Calculated properties

Calculations on neutral H_{i} in zinc metastannate (R32) (40-atom simulation cell) with r²SCAN yield a largest displacement magnitude among host-lattice atoms of 0.290 Å. In the lab, undoped SiO2 (phase not stated) shows a band gap of 9.0 eV (300 K). With MS1, we obtain for Sb substituting for Si (site 1 of 4) in SiO2 (P1) (1 in 16) a calculated width of the largest electronic gap close to E_F of 3.430 eV and a calculated energy gap between occupied and unoccupied states of 1.212 eV. In experiments on FeVO4 (P-1), the ordered moment is 4.51 μB (for Fe, the largest of three sites, along the ellipse's major axis, at 2 K, by neutron diffraction). With r2SCAN+rVV10, we obtain for iron vanadate-IV (remark: not the ground state) a maximum spin magnetic moment on a single atom of 3.921 μB. With r2SCAN+rVV10, we obtain for Ge3Se2S (Amm2) a volume of 23.0 Å^3/atom.